Computed values

* SbAlPAs (space group P3m1, trigonal): DFT-PBE volume per atom 27.8 Å3/atom
* LiNO2 (space group Imm2): PBEsol+D3 (remark: without LO-TO splitting) highest optical phonon frequency at Γ 1335 cm-1
* Ga₂SeS (space group P-6m2, hexagonal): PBE+D3(BJ) a-axis lattice constant 3.692 Å, c-axis lattice parameter 15.71 Å, D_calc 4.486 g/cc, mean distance to the closest neighbouring atom 2.416 Å
* PdNi (space group Pmmn, orthorhombic): EAM (force field) incompressibility 158 GPa
* NaAgSe (space group P4/nmm, tetragonal), +0.75% biaxial strain in the (001) plane: DFT (r2SCAN) E(ε) − E(0) 0.631 meV per atom, average in-plane stress (tensile positive) 0.497 GPa
* Li2TaNbO6 (space group R3): hybrid DFT (HSE06) theoretical electronic band gap 4.98 eV
* CoFe (space group Cmmm, orthorhombic): rSCAN volume per atom 11.3 Å3/atom [expt.: CoFe (Pm-3m): volume 11.66 Å³/atom (diffraction)]
* YIn₂AlO₆ (space group R3, rhombohedral), +0.8% uniaxial strain along [0001]: DFT-PBE theoretical smallest valence-to-conduction band gap at the same k-point 2.112 eV
* InAlP₂ (space group P3m1, trigonal), +2% biaxial strain in the (11-20) plane: DFT-PBEsol (remark: without LO-TO splitting) highest optical phonon frequency at Γ 392 cm-1
* BaSrAl₈ (space group Cmmm, orthorhombic), -1.6% uniaxial strain along [100]: DFT-PBE volume per atom 22.8 Å3/atom
* Zr₃HfO₈ (space group P-4m2, tetragonal), +2% biaxial strain in the (001) plane: DFT-PBEsol E(ε) − E(0) 14.81 meV per atom, average in-plane stress (tensile positive) 10.86 GPa
* HfTiV₂O₈ (space group Pm, monoclinic), +0.8% biaxial strain in the (010) plane: DFT-PBEsol magnetization M 0.17 μ_B/atom
* WSSe, atomically thin sheet: DFT-PBE ΔHf -0.70 eV/atom
* 1T-platinum ditelluride, -1% biaxial strain in the (10-10) plane: DFT-PBE density of states within about 0.2 eV of the Fermi energy 0.415 states/eV per atom, avg. Fermi velocity vF 5.388 10⁵ m/s, E(ε) − E(0) 1.526 meV per atom, average in-plane stress (tensile positive) -0.917 GPa
* BaIn (space group Pm-3m, cubic): vdW-DF-cx (remark: without LO-TO splitting) highest optical phonon frequency at Γ 97 cm-1
* Fe13Co3 (space group P4/mmm), +3% biaxial strain in the (001) plane: SevenNet-0 (machine-learned potential) volume per atom 11.8 Å3/atom
* TaNbCN (space group P3m1, trigonal), +2.4% biaxial strain in the (0001) plane: DFT-PBE density of states within about 0.2 eV of the Fermi energy 0.649 states/eV per atom, E(ε) − E(0) 7.414 meV per atom, average in-plane stress (tensile positive) 3.218 GPa
* Rb₂Ca₂Cl₅Br (space group Cmmm, orthorhombic): DFT-PBEsol ΔHf -2.25 eV/atom
* aluminium niobate (space group P-4m2, tetragonal): LAK volume per atom 10.2 Å3/atom
* CuCoPtNi (space group Pmmm), +1.5% biaxial strain in the (100) plane, other dimensions held: EAM (force field) E(ε) − E(0) 6.245 meV per atom, average in-plane stress (tensile positive) 5.461 GPa
* Ni₄SiPd₃ (space group Pm, monoclinic), no spin: DFT-PBEsol volume per atom 12.1 Å3/atom
* AuCu2Ti (space group F-43m): SevenNet-0 (machine-learned potential) (remark: without LO-TO splitting) highest optical phonon frequency at Γ 168 cm-1
* zinc silicon nitride (space group P-6m2, hexagonal): DFT-PBEsol volume per atom 10.0 Å3/atom
* Pd2TeSeS2 (space group P21), at 2 GPa: rVV10 D_calc 6.381 g/cc, mean distance to the closest neighbouring atom 2.385 Å, shortest S–neighbor distance in the first coordination shell 2.258 Å, maximum first-shell S–neighbour separation r_max 2.477 Å, change in cell volume -7.542 %